Computed values

cubic Pd2HfIn (Fm-3m) by r²SCAN -> lattice constant a 6.541 Å [experiment: a = 6.53 Å (polycrystal, powder XRD)]
wurtzite CdS (P63mc) by HSE -> lattice constant a 4.173 Å, lattice constant c 6.764 Å [experiment: a = 4.14, c = 6.75 Å (wurtzite)]
cubic Na2S by r2SCANh -> lattice constant a 6.509 Å [experiment: a = 6.53 Å (fluorite, X-ray diffraction)]
orthorhombic AgVO2(IO3)2 (Pccn) by revPBE+D3 -> lattice constant a 10.803 Å, lattice constant b 17.511 Å, lattice constant c 14.186 Å
BiMn2O5 (Pbam) by r2SCANh -> lattice constant a 7.551 Å, lattice constant b 8.522 Å, lattice constant c 5.726 Å [experiment: a = 7.54, b = 8.534, c = 5.766 Å (diffraction, on the paper's own axes)]
cubic Laves phase HfCo2 by PBE+D3 -> lattice constant a 6.808 Å [experiment: a = 6.918 Å (C15 Cu2Mg type)]
ottemannite Sn2S3 (Pnma) by GGA-PBEsol -> lattice constant a 8.798 Å, lattice constant b 3.769 Å, lattice constant c 13.819 Å [experiment: a = 8.864, b = 3.747, c = 14.02 Å (diffraction, on the paper's own axes)]
jalpaite Ag3CuS2 by LAK -> lattice constant a 9.090 Å, lattice constant c 11.928 Å [experiment: a = 8.633, c = 11.743 Å (jalpaite)]
rock-salt CsH by GGA-PBEsol -> lattice constant a 6.247 Å [experiment: a = 6.38 Å (NaCl type (B1))]
C15 LaIr2 by LAK -> lattice constant a 7.797 Å [experiment: a = 7.686 Å (C15 Cu2Mg type)]
tetragonal SrO2 (I4/mmm) by vdW-DF2 -> lattice constant a 3.617 Å, lattice constant c 6.905 Å [experiment: a = 5.03 Å (CaC2 type, larger face-centred tetragonal cell)]
ScAu2 (I4/mmm) by RPBE -> lattice constant a 3.603 Å, lattice constant c 8.904 Å [experiment: a = 3.508, c = 8.725 Å (MoSi2 type)]
cubic YNiSb (F-43m) by MS2 -> lattice constant a 6.299 Å [experiment: a = 6.312 Å (diffraction)]
CsB3O5 (P212121) by r²SCAN -> lattice constant a 6.222 Å, lattice constant b 8.524 Å, lattice constant c 9.254 Å [experiment: a = 6.213, b = 8.521, c = 9.17 Å (diffraction, on the paper's own axes)]
alpha-ZrPt by GGA-PBEsol -> lattice constant a 3.399 Å, lattice constant b 10.302 Å, lattice constant c 4.269 Å
monoclinic KInS2 (C2/c) by PBE0 -> lattice constant a 11.104 Å, lattice constant b 11.102 Å, lattice constant c 15.133 Å, cell angle β 100.88 degrees
monoclinic TlAsSe2 (P2_1/c) by HSEsol -> lattice constant a 6.223 Å, lattice constant b 23.654 Å, lattice constant c 12.472 Å, cell angle β 108.74 degrees
cubic HfMo2 (Fd-3m) by r2SCAN0 -> lattice constant a 7.522 Å [experiment: a = 7.555 Å (diffraction)]
TaNi3 (P21/m) by GGA-PBE -> lattice constant a 4.547 Å, lattice constant b 5.129 Å, lattice constant c 8.653 Å, cell angle β 100.84 degrees [experiment: a = 4.532, b = 5.125, c = 8.632 Å (quoted cell, on the paper's own axes)]
monoclinic CsH2PO4 (P2_1/m) by vdW-DF3-opt2 -> lattice constant a 4.912 Å, lattice constant b 6.222 Å, lattice constant c 7.820 Å, cell angle β 108.53 degrees [experiment: a = 7.912, b = 6.383, c = 4.88 Å (X-ray diffraction, on the paper's own axes)]
zircon-type CeVO4 by r2SCAN+U -> lattice constant a 7.409 Å, lattice constant c 6.483 Å [experiment: a = 7.377, c = 6.485 Å (zircon, powder x-ray diffraction)]
cubic Yb (Fm-3m) by rev-vdW-DF2 -> lattice constant a 5.106 Å [experiment: a = 5.46 Å (fcc, 298 K)]
orthorhombic Na2SiO3 (Cmc2_1) by revPBE+D3 -> lattice constant a 10.517 Å, lattice constant b 6.085 Å, lattice constant c 4.816 Å [experiment: a = 10.43, b = 6.02, c = 4.81 Å (diffraction, on the paper's own axes)]
rhombohedral perovskite CsGeCl3 by r²SCAN -> lattice constant a 7.682 Å, lattice constant c 9.510 Å
Sc3CrO6 (R-3) by r2SCAN+U -> lattice constant a 8.773 Å, lattice constant c 10.225 Å [experiment: a = 8.82, c = 10.22 Å]
KYbW2O8 (C2/c) by LAK -> lattice constant a 10.724 Å, lattice constant b 10.284 Å, lattice constant c 7.598 Å, cell angle β 131.11 degrees
orthorhombic K2SO4 (Pnma) by LAK -> lattice constant a 7.397 Å, lattice constant b 5.699 Å, lattice constant c 9.960 Å [experiment: a = 7.478, b = 5.77, c = 10.071 Å (296 K, diffraction, on the paper's own axes)]
orthorhombic NaBF4 by vdW-DF2 -> lattice constant a 6.842 Å, lattice constant b 6.235 Å, lattice constant c 6.840 Å [experiment: a = 6.842, b = 6.272, c = 6.795 Å (293 K, synchrotron powder XRD, on the paper's own axes)]
tetragonal YPO4 by r²SCAN -> lattice constant a 6.904 Å, lattice constant c 6.026 Å [experiment: a = 6.89, c = 6.04 Å (xenotime)]
orthorhombic BaLa2In2S7 (Pbam) by MS2 -> lattice constant a 11.646 Å, lattice constant b 12.427 Å, lattice constant c 4.071 Å
monoclinic Pb2Nb2O3(SeO3)4 (C2/c) by revPBE+D3 (remark: D3 may have made this false) -> lattice constant a 26.748 Å, lattice constant b 7.044 Å, lattice constant c 7.756 Å, cell angle β 94.10 degrees
Ba2InSbSe5 (Cmc21) by rev-vdW-DF2 -> lattice constant a 4.320 Å, lattice constant b 19.044 Å, lattice constant c 13.123 Å [experiment: a = 4.305, b = 18.968, c = 13.034 Å (153 K, diffraction, on the paper's own axes)]